DFT results

DFT-PBE gives orthorhombic As1 Au1 K2 (Cmcm, no. 63) (+2% equibiaxial strain in (001)) a V/N of 31.2 A^3/atom.
DFT-PBEsol predicts that cubic Ag1 Cl6 Cs2 Y1 (Fm-3m, no. 225) has a V/N of 29.5 A^3/atom.
DFT-PBEsol predicts that Zr2AlC MAX phase (-1% equibiaxial strain in (0001)) has a V/N of 16.8 A^3/atom.
PET-MAD-S 1.6 (machine-learned potential) gives orthorhombic Ge1 Si3 Ti2 V2 (Pmm2, no. 25) (+3% uniaxial strain parallel to [001]) a V/N of 14.4 A^3/atom.
DFT-PBEsol gives Ge9C (Cm) a V/N of 20.4 A^3/atom.
DFT (r2SCAN) predicts that cubic perovskite SrNbO3 (Pm-3m) has a V/N of 13.2 A^3/atom. In the lab, SrNbO3 (Pnma) shows a volume of 13.07 Å³/atom (diffraction).
PET-MAD-S 1.6 (machine-learned potential) predicts that MgIn3 (Pm-3m) has a V/N of 24.1 A^3/atom.
DFT-PBE gives orthorhombic Ba3 O9 Sn2 Zr1 (Cmmm, no. 65) a V/N of 14.9 A^3/atom.
DFT (LDA) predicts that MgO (Fm-3m) has a V/N of 9.2 A^3/atom. As measured, it has a volume of 9.34 Å³/atom (diffraction).
DFT-PBE gives cubic niobium (Im-3m, no. 229) a V/N of 18.1 A^3/atom. In experiments on it, the volume is 18.56 Å³/atom (diffraction).
DFT (r2SCAN) gives InAl3O6 (R3) a V/N of 9.4 A^3/atom.
DFT (LDA) gives hexagonal germanium dioxide a V/N of 12.9 A^3/atom. Experiment gives it a volume of 13.53 Å³/atom (diffraction).
PET-OMAD-S (machine-learned potential) predicts that hexagonal C12 Cd1 Na1 (P6/mmm, no. 191) has a V/N of 13.4 A^3/atom.
DFT (r2SCAN) predicts that orthorhombic C2 Cr1 N2 W3 (Fmm2, no. 42) has a V/N of 9.8 A^3/atom.
rVV10 predicts that PtMo3Te8 (Pmm2) (-0.75% biaxial strain in the (010) plane) has a V/N of 26.7 A^3/atom.
PET-MAD-S 1.6 (machine-learned potential) predicts that Ge5Si9 (R3m) (+1% biaxial strain in the (10-10) plane) has a V/N of 21.3 A^3/atom.
PET-OMAD-S (machine-learned potential) gives GeSiC (P3m1) a V/N of 13.8 A^3/atom.
DFT (r2SCAN) predicts that monoclinic Hf1 Nb2 Si4 Ti1 (Pm, no. 6) (-1.5% equibiaxial strain in (100)) has a V/N of 15.2 A^3/atom.
DFT (r2SCAN) predicts that trigonal Cd4 Hg1 Se5 (P3m1, no. 156) (+2.4% equibiaxial strain in (0001)) has a V/N of 29.8 A^3/atom.
PET-OMat-S (machine-learned potential) gives face-centered cubic cesium a V/N of 116.4 A^3/atom. When Cs (Im-3m) is measured, the volume is 110.45 Å³/atom (5 K, diffraction).
PET-OMAD-S (machine-learned potential) predicts that rock-salt TlCl (Fm-3m) has a V/N of 31.7 A^3/atom. In the lab, TlCl (Pm-3m) shows a volume of 29.68 Å³/atom (diffraction).
DFT-PBEsol gives rhombohedral nickel trialuminide (R-3m, no. 166) a V/N of 14.2 A^3/atom.
DFT-PBEsol gives tetragonal Au1 Cl4 Cs2 (I4/mmm, no. 139) a V/N of 31.8 A^3/atom.
optB88-vdW predicts that elpasolite cesium sodium scandium chloride has a V/N of 28.6 A^3/atom.